Calculated properties

formula & symmetry & system & functional & remark & result & experiment \\
\hline
Hf2SnSSe5 & No. 156 & +0.8% uniaxial strain along [11-20] & rev-vdW-DF2 & - & strain energy 0.541 meV/atom; uniaxial stress (tension positive) 0.855 GPa & - \\
Y2C3N6 & C2/m & +1.2% biaxial strain in the (001) plane & LC-ωPBE & - & calculated electronic band gap 8.75 eV & - \\
ZnSbAs & No. 156 & on the lattice of HgSbAs & r²SCAN & - & frequency of the lowest Γ-point optical mode (negative values denote imaginary frequencies) 27.30 cm⁻¹ & - \\
Ni2AuIn & No. 123 & on the lattice of Pd2AuIn & rev-vdW-DF2 & - & calculated electronic band gap 0.00 eV & - \\
MgZn3Se3Te & P3m1 & - & HSE & - & calculated minimum direct energy gap 1.572 eV & - \\
KNaTiF6 & No. 149 & +2% biaxial strain in the (10-10) plane & LDA & - & calculated electronic band gap 5.00 eV & - \\
Zr2PSeS & No. 10 & - & rVV10 & - & volume 22.1 A^3/atom & - \\
Sc3Ga2Al2N7 & No. 166 & - & PET-OMat-S (machine-learned potential) & - & incompressibility 211 GPa & - \\
RaAuSeF & No. 129 & -1.5% biaxial strain in the (110) plane, other dimensions held & HSE & - & calculated electronic band gap 1.13 eV & - \\
MoSTe & No. 8 & -3% uniaxial strain along [010] & HSE06+D3(BJ) & - & volume 19.7 A^3/atom & - \\
Li2Zn3Al & No. 166 & - & r²SCAN & - & DOS near EF (about ±0.4 eV) 0.251 states/eV per atom; maximum zone-centre vibrational frequency of the computational cell 388.1 cm⁻¹ & - \\
WSiC2 & No. 26 & - & vdW-DF3-opt2 & - & DOS near EF (about ±0.2 eV) 0.314 states/eV per atom & - \\
GaN4 & No. 2 & - & GGA-PBEsol & doubtful: two programs disagree under PBEsol & volume 13.1 A^3/atom & - \\
SrMg2AsP & No. 156 & 1 + 1 superlattice & GLLB-SC & - & direction-averaged hole mass mh (harmonic mean) 0.378 m_e & - \\
ordered In0.4Ga0.6As & No. 44 & - & GFN1-xTB (tight binding) & without LO-TO splitting & highest optical phonon frequency at Γ 256 cm⁻¹ & In0.4Ga0.6As (alloy, F-43m): highest zone-centre phonon 260 cm⁻¹ (far-infrared reflectivity) \\
MgCa3O4 & No. 215 & on the lattice of MgCd3O4 & HSE & - & calculated minimum direct energy gap 4.629 eV & - \\
MoPdGe & No. 189 & on the lattice of TiPdGe & HSE & - & DOS near EF (about ±0.2 eV) 0.603 states/eV per atom & - \\
Bi2In2S5O & No. 1 & -2.25% biaxial strain in the (010) plane, other dimensions held & mTASK & - & calculated minimum direct energy gap 2.581 eV & - \\
HfIr2In & No. 139 & - & BLYP & - & DOS near EF (about ±0.2 eV) 0.247 states/eV per atom; mean Fermi speed 8.189 10⁵ m/s & - \\
Cs2HfBrI5 & No. 107 & - & GGA-PBEsol & - & volume 41.5 A^3/atom & - \\
ScAuGe & F-43m & +1.6% uniaxial strain along [111], other dimensions held & GGA-PBEsol & - & strain energy 2.765 meV/atom; uniaxial stress (tension positive) 2.900 GPa & - \\
ordered Ga0.2Al0.8Sb & No. 44 & - & r²SCAN & - & volume 29.3 A^3/atom & - \\
Fr2MoCuI6 & No. 225 & at 1.5 GPa & HSE & not the ground state; without LO-TO splitting & highest optical phonon frequency at Γ 182 cm⁻¹ & - \\
Cd4SnTe5 & No. 139 & - & optB86b-vdW & - & DOS near EF (about ±0.2 eV) 0.326 states/eV per atom & - \\
TaMoAs2 & No. 44 & -1% biaxial strain in the (100) plane & rSCAN & - & DOS near EF (about ±0.2 eV) 0.337 states/eV per atom; mean Fermi speed 4.934 10⁵ m/s; strain energy 3.404 meV/atom; ⟨σ∥⟩ (tension positive) -3.193 GPa & - \\
Li2ScBiTe4 & No. 10 & - & HSE & - & ρ_calc 5.816 g/cm³; average nearest-neighbor distance 2.993 Å; lattice parameter a 7.429 Å; cell length b 4.259 Å; lattice parameter c 7.448 Å; angle between the a and c axes of the conventional cell 109.5 ° & - \\
KPS & No. 11 & - & r²SCAN & doubtful & effective mass of electrons 0.38 m_e & - \\
In3AlN2SbP & No. 8 & - & SCAN & - & DOS near EF (about ±0.2 eV) 0.092 states/eV per atom & - \\
ordered Mg0.2Zn0.8S0.8Se0.2 & No. 160 & - & HSE & - & calculated minimum direct energy gap 2.931 eV & - \\
ordered HfTeSe0.5S3.5 & No. 1 & - & r2SCAN+D3(BJ) & - & average bond length from S to its 3 closest atoms 2.602 Å & - \\
CsRb2TlCl4 & No. 10 & - & PET-OMat-S (machine-learned potential) & without LO-TO splitting & highest optical phonon frequency at Γ 141 cm⁻¹ & - \\
ScZn3GaO6 & R3m & - & HSE & - & calculated minimum direct energy gap 3.405 eV & - \\